First-principles data

| crystal | space group | system | method | result | observed |
|---|---|---|---|---|---|
| Al₂SnAs₂ | R3m | - | r2SCAN+rVV10 | net moment 0.00 μB/atom | - |
| SrMn₂P₂ | P3̄m1 | - | r2SCAN+rVV10 | largest atomic moment 3.86 μB; magnetisation 0.00 T; lead of parallel spins over the best other order -383.6 meV per magnetic atom | - |
| Mg₃MnVO₅ | Cm | - | r2SCAN+U | volume 9.8 Å³/atom | - |
| TaN2 | P-3m1 | - | DFT (r2SCAN) | volume 10.6 Å³/atom | - |
| ordered In₀.₇₅Al₀.₂₅Bi | I4̄2m | - | r2SCAN+rVV10 | bulk modulus 40 GPa | - |
| Ti₂Co₃CuIn₂ | Pn3̄m | - | DFT (r2SCAN) | volume 14.3 Å³/atom | - |
| LiV₃Se₄ | P4̄3m | (100) surface plane | DFT (r2SCAN) | surface energy 0.44 J/m2 | - |
| Bi₂O₃ | P4₂ | - | DFT (r2SCAN) | volume 22.6 Å³/atom | Bi2O3 (P-421c): volume = 16.91 Å³/atom (diffraction) |